Benchmark for EuAuGe (Imm2)

Volume. Calculations give 22.66 Å³/atom with PBE and 22.25 Å³/atom with r2SCAN. Experiment gives 22.27 Å³/atom (diffraction).